DFT results

formula & space group & system & experiment & theory & remark & VBM depth below vacuum [eV] \\
\hline
ZnHgSSe & R3m, no. 160 & (112̄0) slab, film thickness 4.1 Å & - & DFT-PBE & - & 5.7 \\
sodium zinc antimonide & - & (100)-cut slab, roughly 9 Å in thickness, outermost Zn sites occupied by Sn & - & HSEsol & - & 4.1 \\
GaIn₂Sc₃N₆ & C2/m, no. 12 & (100) slab, film thickness 4.8 Å & - & DFT (r2SCAN) & - & 4.0 \\
In2NAs & Pmn21 & (100) surface, 3.9 Å film & - & DFT-PBEsol & - & 5.0 \\
AlMo₂WN₄ & Cm, no. 8 & (010) slab, film thickness 6.2 Å & - & DFT (r2SCAN) & - & 4.0 \\
Al₂Ga₂As₃Sb & R3m, no. 160 & (112̄0) slab, film thickness 6.2 Å & - & DFT-PBE & - & 5.1 \\
CdBaSbF & P4/nmm, no. 129 & (100) slab, film thickness 7.0 Å & - & r2SCAN+D3(BJ) & - & 3.4 \\
LiNbO3-type zinc metatitanate & R3c, no. 161 & (112̄0) slab, film thickness 5.1 Å & - & DFT-PBE & - & 6.6 \\
YCl3 & C2/m & sheet, 2 layers & - & r2SCAN+D3(BJ) & - & 8.7 \\
3R-molybdenum disulphide & - & 2D slab, 4 ML & MoS2 (2H monolayer, P63/mmc): ionisation energy 6.02 eV (monolayer, UPS) & DFT (LDA) & doubtful & 5.2 \\
As₂Sb₂Br₃Cl₃I₆ & - & 2D slab & - & PBE0@PBE & doubtful & 7.8 \\
aluminum nitride & - & (110)-cut slab, around 11 Å in thickness & - & PW91 & - & 5.6 \\
ZrSSe & - & 2D slab & - & RPBE & doubtful & 5.8 \\
CuPt-ordered GaInSb₂ & - & (112̄0) slab, film thickness 6.8 Å & - & hybrid DFT (HSE06) & - & 5.0 \\
Bi₂AgCoY₂ & R3m, no. 160 & (112̄0) slab, film thickness 4.6 Å & - & DFT-PBE & - & 3.5 \\
Al₄GaAs₅ & I4̄, no. 82 & (100) slab, film thickness 18.0 Å & - & DFT-PBE & - & 4.8 \\
Ga4AlP5 & Imm2 & (100) surface, 3.9 Å film & - & PBE+D4 & - & 5.9 \\
PtSnS₂Se₂ & C2/m, no. 12 & 2D slab, 1-layer slab & - & PBE+D3(BJ) & - & 5.9 \\
3R-molybdenum diselenide & - & 2D slab, 3 ML & - & r2SCAN+rVV10 & doubtful & 5.2 \\
Zn₄MgS₅ & - & (112̄0)-cut slab, around 8 Å in thickness, indices relative to the ordered structure's axes, outermost S exchanged for Te & - & DFT (r2SCAN) & - & 5.9 \\
Cd₂SSe & R3m, no. 160 & (112̄0) slab, film thickness 4.2 Å & - & HSE06@PBE & - & 6.4 \\
GaIn₃P₂As₂ & Cm, no. 8 & (010) slab, film thickness 4.2 Å & - & MS2 & - & 5.4 \\
Al₅N₂P₂As & R3m, no. 160 & (112̄0) slab, film thickness 3.6 Å & - & DFT (r2SCAN) & - & 5.7 \\
GeSi₂ & C2/m, no. 12 & (001) slab, d_slab = 13.5 Å, hydrogen termination & - & HSE06@PBE & - & 4.8 \\
4H-SnS2 & P63mc & sheet, 5 layers & SnS2 (P-3m1): ionisation energy 6.44 eV (single crystal, 300 K, slight surface contamination, possible band bending, XPS) & PBE+D3 & doubtful & 6.7 \\
rutile stannic oxide & P4₂/mnm, no. 136 & (100) slab, film thickness 12.0 Å & SnO2 (rutile, P42/mnm): ionisation energy 8.5 eV & PW91 & - & 7.8 \\
InSbSe₃ & R3m, no. 160 & 2D slab, 2 ML & - & DFT (LDA) & doubtful & 5.0 \\
Ga₆P₅As & C2, no. 5 & (100) slab, film thickness 17.6 Å & - & DFT-PBE & - & 5.2 \\
lanthanum copper oxyselenide & P4/nmm, no. 129 & (100) slab, film thickness 6.1 Å & - & DFT-PBE & - & 3.3 \\
SnGe4Te5 & Cm & (010) surface, 4.2 Å film & - & DFT-PBEsol & - & 4.4 \\
AlIn₂Sb₃ & I4̄m2, no. 119 & (100) slab, film thickness 9.1 Å & - & rSCAN & - & 4.9 \\
Zn₄Se₂TeS & I4̄2m, no. 121 & (100) slab, film thickness 14.2 Å & - & DFT (LDA) & - & 5.0 \\